According to r2SCAN, RbLiZnF$_6$ in P312, trigonal (+1.5% uniaxial deformation along [0001]) (remark: doubtful: the average over energy may be far from the value at the Fermi level itself, and can even change the other way) has an average DOS within approximately ±0.2 eV of the Fermi level of 1.140 states/eV per atom.
At the TASK level, FeRh2In in P4/mmm shows a calculated band gap E$_g$ of 0.0 eV.
According to LDA, Ba$_2$MgSeO$_6$ in Fm-3m, cubic has an enthalpy of formation of -2.4 eV/atom.
At the MS0 level, NaAg$_2$Cl$_3$ in I4/mmm, tetragonal shows a volume of 22 Å³/atom.
At the DD-RSH-CAM level, chalcopyrite MgSnP$_2$ shows a calculated band gap E$_g$ of 2.1 eV.
When unstrained Cu2GeS3 (Cc) is measured, the band gap is 1.65 eV (powder, 295 K, quantum-efficiency edge). According to HISS, monoclinic Cu2GeS3 in Cc (+0.75% biaxial strain in the (001) plane) has a calculated band gap E$_g$ of 2.0 eV.
According to PBEsol, Co$_2$AlGe$_2$ in P-3m1, trigonal (with the lattice vectors of Co$_2$AlSi$_2$) has a product of resistivity and electron mean free path along the c direction of 22.38 10⁻¹⁶ Ω m².
At the MACE-MPA-0 (machine-learned potential) level, Cs$_4$BeAs$_2$ in R-3m, rhombohedral (remark: without LO-TO splitting) shows a maximum zone-center phonon frequency (no LO-TO splitting) of 799 cm^-1.